Calculated properties

* L10 FePt (#123): optB88-vdW average volume per atom 14.0 Å³/atom; vs measured: volume = 13.80 Å³/atom (diffraction)
* β-LiGaO₂: PBE+D3 formation energy -2.08 eV/atom
* ZrS₃ (#11): r²SCAN0 formation energy -1.50 eV/atom; vs measured: formation enthalpy = -619.8 kJ/mol, or -1.606 eV/atom (powder, assessed value from Chemical Thermodynamics of Zirconium)
* β-brass (CuZn) (Pm-3m): r²SCANh C33 144 GPa, C44 101 GPa, C66 101 GPa; vs measured: C44 = 82 GPa (B2, single crystal, 298 K)
* L12 ScAl₃: BEEF-vdW formation energy -0.46 eV/atom; vs measured: formation enthalpy = -174 kJ/mol, or -0.451 eV/atom (L12 ordered cubic, 300 K)
* orthorhombic Ag₈SiS₆: DFT-PBEsol (remark: it relaxed far from the starting structure) average volume per atom 18.9 Å³/atom; vs measured: volume = 19.59 Å³/atom (diffraction)
* V4O7 (P-1): r²SCAN0 a-axis lattice constant 5.516 Å, b 6.806 Å, unit-cell edge length c 6.930 Å, angle between the b and c axes 63.34 °, crystallographic angle β 71.59 °, γ 76.81 °; vs measured: a = 5.504 Å (four-circle X-ray diffraction, on the paper's own axes)
* CeNi₂Al₃ (#191): BEEF-vdW net spin moment 0.00 μB/atom
* smithsonite (ZnCO₃) (#167): revPBE+D3, Reuss's bound, as under hydrostatic pressure B0 118 GPa; vs measured: bulk modulus = 124 GPa
* CdCl₂ (#166), structure from r2SCAN with the rVV10 vdW correction: HLE17 calculated Eg (direct) 4.76 eV; vs measured: band gap = 6.4 eV (single crystal, near-normal-incidence reflectance)
* Bi12TiO20 (I23), on the r2SCAN structure: G₀W₀@r²SCAN calculated band gap 3.75 eV; vs measured: band gap = 3.1 eV (sillenite, single crystal)
* vacancy-ordered double perovskite Cs₂TeI₆: B3LYP calculated Eg (direct) 2.73 eV
* spinel HgIn₂S₄: BEEF-vdW formation energy -0.43 eV/atom
* Ba₂YGaTe₅ (#36): DFT-r2SCAN average volume per atom 36.3 Å³/atom; vs measured: volume = 34.73 Å³/atom (153 K, diffraction)
* spinel HgCr₂Se₄: rVV10 formation energy -0.38 eV/atom
* CdI2-type MgI₂ (#164): OFR2 a-axis lattice constant 4.123 Å, unit-cell edge length c 6.946 Å; vs measured: a = 4.14 Å (CdI2 type)
* CaSi₂B₂O₈ (#62): r²SCAN0 optical dielectric constant 2.57
* TlCl (#221): HSE06, corrected for spin-orbit coupling calculated band gap 2.54 eV; vs measured: band gap = 3.2 eV (single crystal, luminescence excitation spectra)
* ZnSe: DFT-PBEsol a-axis lattice constant 5.634 Å; vs measured: a = 5.66 Å (cF8)
* rhombohedral Bi₂Te₃: r²SCAN, corrected for spin-orbit coupling formation energy -0.19 eV/atom; vs measured: formation enthalpy = -79.21 kJ/mol (powder, 298 K, EMF of concentration cells)
* delafossite LaCuO₂ (#166): revPBE (remark: without LO-TO splitting) top zone-centre optical mode 605 1/cm; vs measured: highest zone-centre phonon = 652 cm⁻¹ (3-layer polytype, powder, Raman)
* hexagonal CdSe: PBE0 a-axis lattice constant 4.347 Å, unit-cell edge length c 7.082 Å; vs measured: a = 4.31 Å (hP4)
* NiWO4 (P2/c): RPBE optical dielectric constant 7.61
* Os2Si3 (Pbcn): OFR2 a-axis lattice constant 11.174 Å, b 8.958 Å, unit-cell edge length c 5.587 Å; vs measured: a = 11.094, b = 8.927, c = 5.551 Å (diffraction, on the paper's own axes)
* inverse spinel NiFe₂O₄ (#74): BLYP net spin moment 0.28 μB/atom; vs measured: NiFe2O4 (inverse spinel, Fd-3m): saturation moment per atom = 0.329 μB (extrapolated to 0 K)
* alpha-InCl (#198): r²SCAN0 calculated band gap 3.72 eV
* Fe₃Al₂Si₄ (#63): DFT-PBEsol site-resolved spin magnetic moment of Fe 0.00 μB
* half-Heusler HfCoSb: OFR2 C33 302 GPa, C44 79.2 GPa, C66 79.2 GPa
* pyrite-type OsS₂ (#205): BLYP a-axis lattice constant 5.778 Å; vs measured: a = 5.63 Å (C2 (pyrite type), diffraction)
* Ce3Pd3Bi4 (I-43d): optB86b-vdW formation energy -0.79 eV/atom
* Na₂CdSnS₄ (#5): DFT-r2SCAN calculated band gap 2.42 eV
* defect stannite HgIn₂Te₄: revPBE B0 18 GPa; vs measured: bulk modulus = 29.9 GPa (defect stannite, single crystal, 77 K, ultrasonic)